With MACE-MPA-0 (machine-learned potential), we obtain for LiGeNO (Pmmn, #59) a mean atomic volume of 9.2 Å³ per atom.
Calculations on MnCoPtNi (Pmmm, #47) with PET-OMat-S (machine-learned potential) yield a mean atomic volume of 12.5 Å³ per atom.
With PET-MAD-S 1.6 (machine-learned potential), we obtain for YScSb (P4/nmm) a mean atomic volume of 25.7 Å³ per atom.
Calculations on Mg3PdGa3Sn2 (P-62m, #189) with DFT-r2SCAN yield a mean atomic volume of 20.1 Å³ per atom.
With BEEF-vdW, we obtain for Hf3Co2Ir2Si5 (Pmm2, #25) a mean atomic volume of 16.5 Å³ per atom.
Calculations on Y2TaN3O (Immm, #71) with DFT-HSE06 yield a mean atomic volume of 13.5 Å³ per atom.
With DFT-HSE06, we obtain for K2SiAsP (Ima2, #46) a mean atomic volume of 28.6 Å³ per atom.
Calculations on Pt7Cu (Fm-3m) (+2% biaxial strain in the (001) plane) with DFT-r2SCAN yield a mean atomic volume of 15.1 Å³ per atom. In experiments on unstrained Pt7Cu (Fm-3m), the volume is 14.77 Å³/atom (diffraction).